First-principles data

GW (G0W0 from PBE) run on CuAu-ordered AlInAs2 in P-4m2, +0.8% uniaxial strain along [110] finished: calculated Eg (direct) = 1.158 eV
WC run on GeSb2Te4, sheet finished: E_vac − E_VBM = 4.84 eV
PBEsol run on wurtzite CdTe in P63mc finished: theoretical density = 5.798 g cm⁻³, mean nearest-neighbor separation = 2.815 angstrom, unit-cell edge length a = 4.592 angstrom, length of lattice vector c = 7.530 angstrom, average Te-site bond length (4 nearest neighbors) = 2.816 angstrom; vs observed: density 5.9 g/cm³ (wurtzite, 300 K), a = 4.57, c = 7.47 Å (hexagonal)
rev-vdW-DF2 run on FeSe in No. 67 finished: V/N = 18.3 A^3/atom; vs observed: FeSe (P4/nmm): volume 19.65 Å³/atom (293 K, diffraction)